| Compound | Space group | Theory | Remark | Result | measured |
|---|---|---|---|---|---|
| vacancy-ordered double perovskite Rb2TeBr6 | - | PBE+D3 | - | lattice constant a 10.781 Å | a = 10.713 Å (X-ray diffraction) |
| C40 CrSi2 | - | rev-vdW-DF2 | - | lattice constant a 4.400 Å; lattice constant c 6.350 Å | a = 4.431, c = 6.364 Å (single crystal, XRD) |
| orthorhombic Cs2CuCl4 | Pnma, #62 | B3LYP | - | magnetic moment 0.14 μB/atom | Cs2CuCl4 (I4/mmm): saturation moment per atom = 0.1457 μB (along c, 2 K, magnetometry) |
| D022 VNi3 | - | vdW-DF2 | - | formation energy -0.23 eV/atom | - |
| hexagonal AlTi4N3 | P63/mmc, #194 | r²SCAN-L | the same as without the splitting, since it is a metal in r²SCAN-L | highest phonon at Γ with LO-TO splitting 605 cm⁻¹ | - |
| La2MgTiO6 | P21/c | r²SCAN+rVV10 | - | static dielectric constant 30.7 | static permittivity = 29 (ceramic, microwave frequency) |
| antifluorite K2Se | Fm-3m, #225 | LAK | - | formation energy -1.29 eV/atom | formation enthalpy = -395 kJ/mol, or -1.36 eV/atom (298 K) |
| orthorhombic SrPbO3 | Pnma | HSE06 | - | volume 14.6 Å³/atom | volume = 14.54 Å³/atom (diffraction) |
| rock-salt NbC | Fm-3m | OFR2 | the same as its TO mode, since it is a metal in this method | LO phonon at Γ 521 cm⁻¹ | - |
| orthorhombic La3CuO2S3 | Pnma, #62 | B3LYP | - | calculated least direct gap 2.41 eV | - |
| hauerite (MnS2) | Pa-3, #205 | HSEsol | - | formation energy -0.81 eV/atom | formation enthalpy = -224 kJ/mol, or -0.774 eV/atom (298 K) |
| chalcopyrite ZnSnAs2 | - | vdW-DF3-opt2 | - | lattice constant a 5.888 Å; lattice constant c 11.836 Å | a = 5.851, c = 11.704 Å (chalcopyrite, 298 K) |
| monticellite (CaMgSiO4) | - | BEEF-vdW | - | bulk modulus 97 GPa | bulk modulus = 113 GPa (monticellite, single crystal, pressure derivative assumed 4, static compression XRD) |
| Ag5SbS4 | Cmc21 | HSE06 | - | formation energy -0.18 eV/atom | - |
| CaV2O6 | C2/m | HSEsol | - | volume 14.4 Å³/atom | - |
| cubic BAs | F-43m, #216 | HSEsol | - | static dielectric constant 9.0 | - |
| C14 HfMn2 | - | revPBE | - | volume 14.6 Å³/atom | volume = 14.79 Å³/atom (diffraction) |
| monoclinic MnB4 | P21/c, #14 | vdW-DF3-opt2 | - | elastic constant C33 538 GPa; elastic constant C44 237 GPa; elastic constant C66 232 GPa | - |
| orthorhombic InBr | Cmcm, #63 | r²SCAN0 | of the electrons alone, at long wavelengths | refractive index 2.45; birefringence 0.218 | - |
| monoclinic RbInS2 | C2/c, #15 | PBEsol | - | formation energy -0.97 eV/atom | - |
| cristobalite-like BPO4 | - | PBE | - | formation energy -2.28 eV/atom | - |
| cubic Y3Fe5O12 | Ia-3d, #230 | revPBE+D3 | - | elastic constant C33 237 GPa; elastic constant C44 65.9 GPa; elastic constant C66 65.9 GPa | C44 = 76.6 GPa (garnet, 298 K) |
| hercynite (FeAl2O4) | - | HSEsol | in its own antiferromagnetic order | magnetic moment 0.00 μB/atom | - |
| rhombohedral Na2SrGeS4 | R3c, #161 | PBE0 | - | formation energy -1.32 eV/atom | - |
| CsCl-type LaAg | Pm-3m | B3LYP | - | formation energy -0.36 eV/atom | - |
| NiAs-type PtSn | P63/mmc, #194 | RPBE | - | volume 21.3 Å³/atom | volume = 19.78 Å³/atom (diffraction) |
| Nb2SnC MAX phase | - | HSE06 | - | isotropic shear modulus 94.3 GPa; isotropic Young's modulus 241 GPa; isotropic Poisson's ratio 0.279; elastic constant C11 286 GPa; elastic constant C12 109 GPa; elastic constant C13 141 GPa | Young's modulus = 216 GPa |
| rock salt BaTe | - | LDA | - | calculated least direct gap 1.71 eV | - |
| cubic Cs2AgBiCl6 | - | PBE | - | lattice constant a 10.953 Å | a = 10.793 Å (293 K, diffraction) |
| tetragonal BaNd2ZnO5 | I4/mcm, #140 | PBEsol | - | static dielectric constant 26.2 | static permittivity = 22.6 (ceramic, at 8.9 GHz) |
| half-Heusler ZrCoSb | - | vdW-DF-cx | - | volume 18.3 Å³/atom | - |
| tetragonal Pb2MnO4 | P-421c, #114 | vdW-DF2 | - | calculated least direct gap 1.50 eV | - |